First-principles data

monoclinic gallium sesquiselenide, (010) facet, 5.8 Å film by HSE06@PBE -> computed band gap Eg 2.26 eV; vs expt.: bulk Ga2Se3 (Cc): band gap = 2.28 eV (optical absorption edge)
monoclinic NbS2Cl2 (space group C2/m, #12) by PBE+D3(BJ) -> lattice parameter a 6.212 Å, length of lattice vector b 11.07 Å, c-axis length 6.609 Å; vs expt.: a = 6.278, b = 11.091, c = 6.693 Å (crystal structure determination, on the paper's own axes)
fcc zinc metal, point defect Sn_Zn, 1 in 27 by PBEsol -> D(E) averaged from about 0.4 eV below to about 0.4 eV above EF 0.292 states/eV per atom
trigonal NbMo2 (space group P-3m1, #164), (10-10) facet, 10.5 Å film by PBE (remark: doubtful: the cells may differ in a second way, such as a distortion that only some of them made, so their differences needn't come from the stated change) -> WF 4.20 eV
monoclinic ScBiSb2Te6 (space group Cm, #8), two-dimensional (2D) nanosheet, 2 layers by rVV10 (remark: doubtful) -> conduction-band effective mass 0.18 mₑ
cubic TiCo (space group Pm-3m, #221), (110) facet, 12.5 Å film by MEAM (force field) -> specific surface energy 2.76 J/m^2
cubic MoCo3 (space group Pm-3m, #221), (111) facet, 6.1 Å film by r2SCAN (remark: doubtful) -> WF 5.02 eV
trigonal In2AlSb3 (space group P3m1, #156) by PBEsol -> computed ε(lowest unoccupied) − ε(highest occupied) 0.122 eV
TiRuNiAl (space group P4mm), (110) surface, 10.7 Å film by PBEsol -> specific surface energy 2.09 J/m^2
trigonal ordered SbCl1.5I1.5 (space group P31m, #157) by revPBE+D3(BJ) (remark: doubtful) -> hole effective mass mh* harmonically averaged over directions 1.897 mₑ
rhombohedral lithium gallium ditelluride (space group R3m, #160), (11-20) facet, 11.0 Å film by r2SCAN (remark: doubtful: it includes the strain energy of another functional's geometry) -> specific surface energy 0.19 J/m^2
rhombohedral NaScO2 (space group R-3m, #166), point defect Pb_Na, under +4.5% of biaxial strain in the (0001) plane, 1 in 7 by PBE -> total magnetization of the cell 1 Bohr magnetons, largest local magnetic moment (spin contribution) 0.096 Bohr magnetons
monoclinic Cr5Te3S5 (space group Cm, #8) by PBEsol -> ΔHf -0.45 eV/atom
orthorhombic FeCoNi2 (space group Pmmm, #47), (110) facet, 6.0 Å film by PBEsol -> mean nearest-neighbour distance 2.422 Å, film thickness (nucleus to nucleus) 4.032 Å, min. internuclear distance 2.409 Å
tetragonal strontium gallium tantalate (space group I4/m, #87), (100) facet, 11.1 Å film by SCAN -> E_vac − E_CBM 2.42 eV
Mg2BrCl3 (space group C2/m), sheet, 1 layer by PBE+D3(BJ) -> ionisation energy 7.86 eV
galena (lead monosulfide) (space group Fm-3m, #225), point defect P_S, 1 in 16 by PBE -> lattice parameter a 5.990 Å, average nearest-neighbor distance at the 6-coordinate dopant site 2.923 Å, relative change in volume per atom -1.166 %
BiPO4 (space group Cmcm), (001) surface, 10.8 Å film by r2SCAN -> mean nearest-neighbour distance 1.666 Å, film thickness (nucleus to nucleus) 9.551 Å, min. internuclear distance 1.528 Å
tetragonal Ni4AgCuSn2 (space group P4/mmm, #123) by SevenNet-l3i5 (machine-learned potential) (remark: doubtful: it relaxed to a cell whose proportions differ from the given one's by over 8%) -> C44 55.82 GPa
monoclinic RuCoNi (space group P2_1/m, #11) by RPBE (remark: doubtful: it includes the strain energy of another functional's geometry) -> ΔHf 0.18 eV/atom
rhombohedral CaZrNP (space group R3m, #160), (11-20) facet, 5.3 Å film by PBE -> ionisation energy 4.06 eV
orthorhombic TiCoSi (space group Pnma, #62), (001) facet, 10.3 Å film by PBE -> D(E) averaged from about 0.2 eV below to about 0.2 eV above EF 1.107 states/eV per atom
orthorhombic plumbous fluoride, (010) facet, 3.9 Å film by PBEsol -> ionisation energy 6.88 eV
monoclinic Al2GaP3O12 (space group C2, #5) by PBEsol (remark: doubtful: it includes the strain energy of another functional's geometry) -> ΔHf -2.44 eV/atom